Computed values

Within MACE-MPA-0 (machine-learned potential), Sc₃BSn (Pm3̄m) (at the lattice parameters of Sc₃BPb) is found to have a compression modulus of 57 GPa. Within DFT-PBEsol, AgFeS2O8 (C2/m) is found to have a V/N of 13 Å³/atom. Within DFT-PBE, MoWSe₆ (P4mm) is found to have a V/N of 38 Å³/atom. Bi3AlN4 (P-43m) (on the lattice of Y3AlN4) was studied in DFT-PBEsol, where its electronic DOS in a window of about ±0.2 eV centered on the Fermi energy equals 0.426 states/eV per atom. WMoS4 (P-6m2) (+4.5% biaxial strain in the (0001) plane) was studied in GFN1-xTB (tight binding) (remark: doubtful: it relaxed to a cell whose proportions differ from the given one's by over 8%), where its strain energy E_s equals 43.15 meV atom⁻¹ and its average in-plane stress (tensile positive) equals 8.267 GPa. fcc Ti (+3% (110) biaxial strain, out-of-plane dimension fixed) was studied in DFT-PBE, where its nearest-neighbor distance averaged over all atoms equals 2.905 Å, its minimum distance from Ti to its nearest neighbors equals 2.905 Å and its distance from titanium to the furthest atom in its first coordination sphere equals 2.992 Å. RbO₃Cl (R3m) (+1.6% axial strain in the [11̄00] direction) was studied in PBE+D3(BJ), where its theoretical E_gap equals 5.3 eV. TaReMo₂P₄ (Pmm2) was studied in MACE-MPA-0 (machine-learned potential), where its E_f equals -0.6 eV atom⁻¹. Measurements on unstrained TiO2 (rutile, P42/mnm) find a smallest direct gap of 3.2 eV. Within GFN1-xTB (tight binding), rutile TiO₂ (P4₂/mnm) (+1.2% equibiaxial strain in (110)) is found to have a theoretical direct gap E_g,dir of 1.466 eV. In experiments on Ba2LaAg5S6 (C2/m), a = 13.909, b = 4.229, c = 11.213 Å (single crystal, 115 K, single-crystal X-ray diffraction, on the paper's own axes). Ba2LaAg5S6 (C2/m) (-1.2% biaxial strain in the (001) plane) was studied in DFT-PBEsol, where its unit cell dimension a equals 13.61 Å, its unit-cell edge length b equals 4.174 Å, its cell length c equals 11.14 Å, its density equals 6.025 g cm⁻³, its nearest-neighbor distance averaged over all atoms equals 2.604 Å and its minimum distance from Ag to its nearest neighbors equals 2.371 Å. Cd₂TiSnO₆ (R3) (+1% equibiaxial strain in (0001)) was studied in PET-OMAD-S (machine-learned potential), where its V/N equals 13 Å³/atom. Within optB88-vdW, SnGeS2Te2 (Pm) is found to have an E_f of -0.2 eV atom⁻¹. Experimentally, ZnS (10-layer polytype, P63mc) at ambient pressure has a volume of 19.76 Å³/atom (diffraction). 10H-ZnS (at a pressure of 3 GPa) was studied in DFT-PBE, where its V/N equals 19 Å³/atom. Within DFT-PBE, YScInN₃ (P3̄m1) (+1% equibiaxial strain in (0001)) is found to have an ε_zz (z normal to the (0001) plane) of -0.491 %. Cs₂Pt₃S₂Se₂ (Fmm2) (+2% (001) biaxial strain, out-of-plane dimension fixed) was studied in DFT-PBEsol, where its nearest-neighbor distance averaged over all atoms equals 2.701 Å, its minimum distance from Pt to its nearest neighbors equals 2.357 Å and its distance from platinum to the furthest atom in its first coordination sphere equals 2.470 Å. RhIr₂NbO₈ (Imm2) was studied in MACE-MPA-0 (machine-learned potential), where its compression modulus equals 233 GPa. HfTiNb2N4 (Pmm2) was studied in DFT-PBEsol, where its V/N equals 10 Å³/atom. CsFeAs₃O₉ (P6̄c2) was studied in PBE+U, where its magnetic moment per atom equals 0.3 μB/atom. Re₃V₃Pt₂ (P6̄m2) was studied in DFT (LDA), where its electronic DOS in a window of about ±0.2 eV centered on the Fermi energy equals 1.159 states/eV per atom. Experiment gives unstrained BaNb3O6 (R3m) a volume of 13.19 Å³/atom (diffraction). BaNb₃O₆ (R3m) (+1% axial strain in the [0001] direction) was studied in PET-OMat-S (machine-learned potential), where its V/N equals 13 Å³/atom. A sheet of TeMoO6 (on the lattice of WMoO6) was studied in DFT-PBE (remark: doubtful), where its electronic DOS in a window of about ±0.2 eV centered on the Fermi energy equals 0.200 states/eV per atom. CoNi₂Si₆ (Immm) (+2.25% equibiaxial strain in (001)) was studied in DFT-PBEsol, where its distance from silicon to the furthest atom in its first coordination sphere equals 2.358 Å and its ε_zz (z normal to the (001) plane) equals -1.490 %. Within DFT-PBEsol, an ultrathin sheet of InS is found to have an ionization energy of 6.4 eV. Within DFT (LDA), Ti₂CrCN₂ (P3̄m1) (-2.25% equibiaxial strain in (112̄0)) is found to have a magnetic moment per atom of 0.4 μB/atom. Within DFT-PBEsol, ScSbO4 (I-4) is found to have a theoretical direct gap E_g,dir of 3.673 eV. InH₂F (P4/mmm) (+0.75% axial strain in the [001] direction) was studied in DFT-r2SCAN, where its theoretical E_gap equals 0.0 eV. L11 PtCu (R-3m) (-0.5% biaxial strain in the (0001) plane) was studied in DFT-r2SCAN (remark: doubtful), where its electronic DOS in a window of about ±0.2 eV centered on the Fermi energy equals 0.382 states/eV per atom. HfZrN2 (P4mm) (+2% biaxial strain in the (001) plane) was studied in DFT-PBE (remark: doubtful), where its electronic DOS in a window of about ±0.4 eV centered on the Fermi energy equals 0.314 states/eV per atom. HgCdSe₂ (P3m1) (at a pressure of 1 GPa) was studied in PBE0, where its theoretical direct gap E_g,dir equals 1.224 eV. In experiments on InP (F-43m), the highest zone-centre phonon is 308.2 cm⁻¹ (zincblende, 4.2 K, quoted from earlier work). Within DFT-r2SCAN, zinc-blende InP (remark: without LO-TO splitting) is found to have a maximum zone-center phonon frequency (no LO-TO splitting) of 295 cm-1. HfPtS₄ (P2/m) ([100] axis strained by +3%, remaining dimensions unchanged) was studied in PBE+D3(BJ), where its directional harmonic mean hole mass ⟨1/m_h*⟩⁻¹ equals 0.633 m_e, its strain energy E_s equals 1.792 meV atom⁻¹ and its σ_uniaxial (tensile > 0) equals 1.020 GPa. TiMoSe₂Te₂ (P6̄m2) (-0.8% equibiaxial strain in (0001)) was studied in PBE+D3(BJ), where its unit cell dimension a equals 3.381 Å, its cell length c equals 13.36 Å, its density equals 6.990 g cm⁻³, its nearest-neighbor distance averaged over all atoms equals 2.644 Å, its minimum distance from Ti to its nearest neighbors equals 2.738 Å and its distance from titanium to the furthest atom in its first coordination sphere equals 2.738 Å.